DFT results

With PET-MAD-S 1.6 (machine-learned potential), we obtain for tetragonal AlGa<sub>2</sub>As<sub>2</sub>Sb [I-4m2, No. 119] an elastic tensor component C<sub>44</sub> of 49.18 GPa, a polycrystalline Poisson's ratio ν (Hill average) of 0.247, a hardness (Vickers, empirical estimate) of 5.678 GPa, a longitudinal wave speed c<sub>L</sub> in a polycrystal of 4.786 km/s, a shear sound speed (polycrystalline) of 2.773 km/s and a Debye temperature derived from elastic moduli of 314.2 K.
With PBE+D3, we obtain for Sn3SSe5 [R3] (-1.5% biaxial strain in the (0001) plane) a volume per atom of 26.3 A^3/atom.
As measured, unstrained BN (F-43m) has a volume of 5.91 Å³/atom (diffraction). With GFN1-xTB (tight binding), we obtain for hexagonal BN [P-6m2, No. 187] (+2% (0001) biaxial strain) a volume per atom of 9.6 A^3/atom.
With PBE0@PBE, we obtain for an isolated sheet of ordered PdTe<sub>0.5</sub>Se<sub>0.5</sub>S a theoretical direct gap E<sub>g</sub>,dir of 3.026 eV.
With r2SCAN, we obtain for Ba5MoMn4O15 [Cmmm] a net magnetic moment μ of 0.56 μ_B/atom.
With PBE, we obtain for orthorhombic ordered PbTi<sub>0.5</sub>Zr<sub>0.5</sub>O<sub>3</sub> [Pmm2, No. 25] a volume per atom of 14.4 A^3/atom.
With r²SCAN+rVV10, we obtain for trigonal PtIrO<sub>4</sub> [P-3m1, No. 164] (+1.6% (0001) biaxial strain) a near-Fermi-level density of states (DOS, window half-width ≈ 0.2 eV) of 0.462 states/eV per atom, a strain energy of 8.628 meV atom⁻¹ and an average in-plane normal stress (+ tensile, − compressive) of 7.545 GPa.
Calculations on rhombohedral LiOH [R3m, No. 160] (under uniaxial strain of -4.5% in the [0001] direction, other dimensions fixed) with PBE yield a strain energy of 5.070 meV atom⁻¹ and a stress along the uniaxial loading direction (positive for tension) of -4.701 GPa.
With SevenNet-l3i5 (machine-learned potential), we obtain for La2TiFeO6 [R-3] (-2% biaxial strain in the (0001) plane) a strain energy of 7.802 meV atom⁻¹ and an average in-plane normal stress (+ tensile, − compressive) of -4.949 GPa.
Calculations on monoclinic FeLi<sub>2</sub>O<sub>3</sub> [C2/m, No. 12] (+1% (001) biaxial strain) with PBEsol yield a lattice constant a of 4.912 angstrom, a lattice parameter b of 8.500 angstrom, a cell parameter along the c axis of 4.937 angstrom, a mass per unit volume of 4.030 g/cm^3, a mean NN distance of 1.927 angstrom and a d<sub>min</sub>(Li–first shell) of 1.981 angstrom.
With RPBE, we obtain for hexagonal AlPtBa [P-6m2, No. 187] (using the BaPtSb cell parameters) a near-Fermi-level density of states (DOS, window half-width ≈ 0.2 eV) of 0.764 states/eV per atom and an avg. Fermi velocity v<sub>F</sub> of 4.302 10⁵ m/s.
Calculations on CaZrAg2Pb2 [P-62m] (at 4 GPa) with PBE0 yield a theoretical bandgap of 0.84 eV.
With MACE-MPA-0+D3(BJ) (machine-learned potential), we obtain for orthorhombic TiSiO<sub>4</sub> [Cmmm, No. 65] an isotropic shear modulus μ (Hill approximation) of 158.1 GPa and an isotropic Young's modulus in the Voigt–Reuss–Hill (VRH) scheme of 395.0 GPa.
With PBE, we obtain for wurtzite ZnTe [P6<sub>3</sub>mc, No. 186] an energy relative to zinc blende of 5.80 meV atom⁻¹.
With PBE, we obtain for rhombohedral TiCd<sub>2</sub>GeO<sub>6</sub> [R3, No. 146] (-2% (0001) biaxial strain) a lattice constant a of 5.154 angstrom, a cell parameter along the c axis of 15.38 angstrom, a mass per unit volume of 6.214 g/cm^3, a mean NN distance of 1.960 angstrom, a d<sub>min</sub>(Ti–first shell) of 1.909 angstrom and a distance from Ti to its farthest first-shell neighbor of 2.045 angstrom.
Calculations on tetragonal NbTaMgO<sub>6</sub> [P-42<sub>1</sub>m, No. 113] (uniaxially strained by -2.4% along [001]) with PBEsol yield a theoretical direct gap E<sub>g</sub>,dir of 2.494 eV.
With revPBE, we obtain for cubic ordered Hf<sub>0.75</sub>Ti<sub>0.25</sub>O<sub>2</sub> [P-43m, No. 215] an electron effective mass of 2.24 m0.
Calculations on trigonal Si<sub>6</sub>GeC<sub>5</sub> [P31m, No. 157] (-2% (0001) biaxial strain) with PET-OMat-S (machine-learned potential) yield a strain energy of 14.35 meV atom⁻¹ and an average in-plane normal stress (+ tensile, − compressive) of -10.08 GPa.
Calculations on rhombohedral PdRuSi<sub>4</sub> [R-3m, No. 166] with LDA (remark: doubtful: it includes the strain energy of another functional's geometry) yield an E<sub>f</sub> of -0.34 eV/atom.
With PBE, we obtain for monoclinic ordered Ga<sub>0.5</sub>Al<sub>0.5</sub>P<sub>0.75</sub>As<sub>0.25</sub> [Cm, No. 8] (uniaxially strained by +1.5% along [001]) a distance from Ga to its farthest first-shell neighbor of 2.469 angstrom and an average lateral strain of -0.326 %.
Calculations on tetragonal Pt<sub>3</sub>Ni<sub>3</sub>Zr<sub>4</sub>Hf<sub>2</sub>Ge<sub>6</sub> [P-4m2, No. 115] with PBEsol yield a lattice constant a of 4.209 angstrom, a cell parameter along the c axis of 18.08 angstrom, a mass per unit volume of 9.948 g/cm^3, a mean NN distance of 2.575 angstrom, a d<sub>min</sub>(Pt–first shell) of 2.614 angstrom and a distance from Pt to its farthest first-shell neighbor of 2.639 angstrom.
Calculations on rhombohedral Sn<sub>4</sub>Ni<sub>3</sub>Pt [R3m, No. 160] with RPBE yield a theoretical bandgap of 0.00 eV.
Calculations on tetragonal NiCoIr<sub>10</sub>Mg<sub>4</sub>B<sub>4</sub> [P4/m, No. 83] (-3.6% biaxial strain in (001), no Poisson relaxation) with PBEsol yield a net magnetic moment μ of 0.09 μ_B/atom.
Calculations on rhombohedral Ta<sub>2</sub>NbTi<sub>2</sub>C<sub>5</sub> [R3m, No. 160] (at a pressure of 1.5 GPa) with r2SCAN yield a near-Fermi-level density of states (DOS, window half-width ≈ 0.2 eV) of 0.283 states/eV per atom.
With PBE, we obtain for Sc2GaN3 [Immm] (+3.6% uniaxial strain along [100], other dimensions held) a theoretical direct gap E<sub>g</sub>,dir of 1.732 eV.
In experiments on TiCaO3 (orthorhombic, Pnma) at ambient pressure, the band gap is 3.6 eV. With PBEsol, we obtain for cubic TiCaO<sub>3</sub> [Pm-3m, No. 221] (at a pressure of 8 GPa) a theoretical bandgap of 1.92 eV.
With EAM (force field), we obtain for monoclinic Al<sub>3</sub>CuNi<sub>2</sub> [Pm, No. 6] (+1.5% (100) biaxial strain) (remark: doubtful: it relaxed to a cell whose proportions differ from the given one's by over 8%) a strain energy of 2.398 meV atom⁻¹ and an average in-plane normal stress (+ tensile, − compressive) of 1.840 GPa.
With r²SCAN+D3(BJ), we obtain for trigonal YBr [P-3m1, No. 164] (remark: doubtful: the cell is unstable against strain in DFT) an elastic tensor component C<sub>11</sub> of 34.10 GPa, an elastic tensor component C<sub>12</sub> of 52.56 GPa, an elastic tensor component C<sub>13</sub> of 9.31 GPa, an elastic tensor component C<sub>33</sub> of 38.36 GPa and an elastic tensor component C<sub>44</sub> of 2.49 GPa.
With LDA, we obtain for rhombohedral GeTi<sub>3</sub>O<sub>8</sub> [R3m, No. 160] (+3.6% (0001) biaxial strain) (remark: doubtful) a hole eff. mass (directional harmonic avg.) of 1.526 m0.
Calculations on rock-salt ScN [Fm-3m, No. 225] with CHGNet 0.3.0 (machine-learned potential) yield an isotropic shear modulus μ (Hill approximation) of 66.86 GPa, an isotropic Young's modulus in the Voigt–Reuss–Hill (VRH) scheme of 177.5 GPa, an elastic tensor component C<sub>11</sub> of 240.6 GPa, an elastic tensor component C<sub>12</sub> of 136.7 GPa, an elastic tensor component C<sub>44</sub> of 79.16 GPa and a polycrystalline Poisson's ratio ν (Hill average) of 0.327.
With PBE, we obtain for orthorhombic Pd<sub>4</sub>RhMn [Pnma, No. 62] a net magnetic moment μ of 0.00 μ_B/atom.
Calculations on monoclinic InY<sub>5</sub>N<sub>6</sub> [C2/m, No. 12] (using the Sc<sub>5</sub>InN<sub>6</sub> cell parameters) with PBEsol yield a mean NN distance of 2.237 angstrom and an Y-site bond length averaged over the 6 nearest neighbours of 2.248 angstrom.